Q: What does DFT-HSE06 give for KCuS (Pnma)?
A: The highest vibration at Γ, without the longitudinal shift, in HSE06 is 412 cm⁻¹, the scattering efficiency of the strongest Raman line between 150 and 450 cm⁻¹ in HSE06 is 37.2 10⁻⁹ per cm and steradian, the scattering efficiency of all the Raman lines between 150 and 450 cm⁻¹, longitudinal ones aside, in HSE06 is 73.6 10⁻⁹ per cm and steradian and the share of the strongest Raman line between 150 and 450 cm⁻¹ in the spectrum's area, in HSE06 is 33 %.

Q: What does DFT-HSE06 give for pyrophanite (TiMnO3)?
A: The highest vibration at Γ, without the longitudinal shift, in HSE06 is 699 cm⁻¹, the strength of the strongest infrared line in HSE06 is 1848 km/mol per formula unit, the strength per volume of all the infrared lines in HSE06 is 111.57 km/mol per Å³, the share of the strongest infrared line in the strength of all, in HSE06 is 31 % and the frequency of the strongest infrared line in HSE06 is 284 cm⁻¹.
When it is measured, the highest zone-centre phonon is 684 cm⁻¹ (ilmenite, ceramic, 300 K, Raman spectroscopy).

Task: estimate the DFT-HSE06 result for Al3O3(PO4) (R3m).
Answer: highest vibration at Γ, without the longitudinal shift, in HSE06 1206 cm⁻¹, scattering efficiency of the strongest Raman line between 150 and 450 cm⁻¹ in HSE06 4.7 10⁻⁹ per cm and steradian, scattering efficiency of all the Raman lines between 150 and 450 cm⁻¹, longitudinal ones aside, in HSE06 15.9 10⁻⁹ per cm and steradian and share of the strongest Raman line between 150 and 450 cm⁻¹ in the spectrum's area, in HSE06 13 %

Task: estimate the DFT-HSE06 result for NaCu3F7 (C2/c).
Answer: highest vibration at Γ, without the longitudinal shift, in HSE06 571 cm⁻¹, strength of the strongest infrared line in HSE06 382 km/mol per formula unit, strength per volume of all the infrared lines in HSE06 15.92 km/mol per Å³, share of the strongest infrared line in the strength of all, in HSE06 18 % and frequency of the strongest infrared line in HSE06 447 cm⁻¹